Calculated properties

GGA-PBE predicts that Si3N4 (P63/m) (at 20 GPa, started as P63) has a H − H(I-43d) of 2.12 meV/atom.
GGA-PBEsol gives hexagonal CaCuP (calcium copper phosphide) (P6_3/mmc, #194) (-0.5% (0001) biaxial strain) (remark: doubtful) a mean in-plane stress (negative in compression) of -0.979 GPa.
PET-OMAD-S (machine-learned potential) gives orthorhombic HfNbTi2Si4 (hafnium niobium titanium silicide) (Pmmm, #47) (pressure: 7.5 GPa) an atomic volume of 15 Å3/atom.
MACE-MPA-0 (machine-learned potential) predicts that cubic intermetallic KRbAu2 (Fm-3m, #225) (-1.6% (001) biaxial strain) (remark: without LO-TO splitting) has a highest Γ-point phonon frequency of 100 cm-1.
PET-OMat-S (machine-learned potential) gives monoclinic In3Ga4AlSb8 (indium gallium aluminum antimonide) (Pm, #6) a Hill-averaged shear modulus GH of 22.83 GPa and a Young's modulus E in the Hill approximation of 57.76 GPa.
r²SCAN gives orthorhombic CdP2 (remark: without LO-TO splitting) a highest Γ-point phonon frequency of 464 cm-1. Measurements on CdP2 (P43212) find a highest zone-centre phonon of 465.7 cm⁻¹ (single crystal, infrared reflectance).
LDA gives orthorhombic KScZr2O6 (potassium scandium zirconium oxide) (Amm2, #38) a theoretical minimum direct energy gap of 3.679 eV.
PBE+U gives orthorhombic MnSbO4 (C222_1, #20) an a of 5.655 Å, a lattice parameter b of 9.773 Å and a unit-cell parameter c of 5.653 Å.